Simulation summary

Q: What does PET-OMat-S+D3(BJ) (machine-learned potential) give for Al2S2IBr in P1?
A: The volume is 27.6 Å³/atom.

Task: estimate the r²SCAN result for Hf<sub>2</sub>Pt<sub>2</sub>GeSn in R3m.
Answer: mean electron mass 0.86 m_e

Q: What does TM give for ZrNi<sub>2</sub>Si<sub>2</sub> in I4/mmm ((001) plane strained biaxially by -1.2%)?
A: The volume is 13.3 Å³/atom.
Experimentally, unstrained ZrNi2Si2 (I4/mmm) has a volume of 13.61 Å³/atom (diffraction).

Q: What does GGA-PBEsol give for Zn<sub>3</sub>Ag in Cmmm (at the lattice parameters of Cd<sub>3</sub>Ag)?
A: The calculated band gap is 0.00 eV.
In the lab, unstrained Ag0.25Zn0.75 (alloy, P63/mmc) shows a band gap of 0 eV (a metal, no gap).

Q: What does r²SCAN give for L12 Pt<sub>3</sub>Ag (+2% [110] uniaxial strain, lateral dimensions fixed) (remark: without LO-TO splitting)?
A: The top optical phonon is 192 cm-1.

Q: What does GGA-PBEsol give for K2HSCl in P21/m?
A: The energy of formation is -1.26 eV/atom.

Task: estimate the PET-MAD-S 1.6 (machine-learned potential) result for ZnInAlTe4 in I-4.
Answer: bulk modulus 29 GPa

Task: estimate the r²SCAN result for Ag3AsO4 in P-43n.
Answer: lattice constant a 6.139 Å, density 6.638 g/cm³, mean distance to the nearest neighbour 1.953 Å, shortest distance from Ag to its first shell of neighbours 2.372 Å and longest distance from Ag to its first shell of neighbours 2.372 Å
In experiments on Ag3AsO4 (P-43n), a = 6.132 Å (H2_1, 90 K, diffraction) and the density is 6.657 g/cm³.

Q: What does r²SCAN+rVV10 give for YAlIn<sub>2</sub>F<sub>8</sub> in P-1?
A: The energy of formation is -3.38 eV/atom.

Q: What does vdW-DF3-opt2 give for MgZn4Te2Se3 in P1 (remark: doubtful: it includes the strain energy of another functional's geometry)?
A: The energy of formation is -0.65 eV/atom.

Q: What does LDA+U give for ZnLi<sub>2</sub>SiS<sub>4</sub> in Pmn2<sub>1</sub> (remark: doubtful)?
A: The hole mass (harmonic mean over directions) is 1.264 m_e.

Q: What does HSE give for ZnCdSn<sub>2</sub>P<sub>2</sub>As<sub>2</sub> in C2?
A: The mean distance from Cd to its 4 nearest neighbours is 2.602 Å and the mean distance from Zn to its 4 nearest neighbours is 2.458 Å.

Task: estimate the BLYP result for VB<sub>3</sub> in R-3m.
Answer: density of states within about 0.2 eV of the Fermi level 0.479 states/eV per atom

Q: What does GGA-PBEsol give for AlZrZn2 in P4/mmm?
A: The elastic Debye temperature is 331.8 K.

Task: estimate the rVV10 result for HfS3 in P21/m.
Answer: volume 21.0 Å³/atom

Task: estimate the PET-MAD-S 1.6 (machine-learned potential) result for ordered Hf<sub>0.5</sub>Zr<sub>0.5</sub>O<sub>2</sub> in Cmmm ((100) plane strained biaxially by +0.5%).
Answer: mean lattice thermal conductivity at 300 K 18.25 W/(m K) and mean lattice thermal conductivity at 300 K with a single isotope of each element 18.42 W/(m K)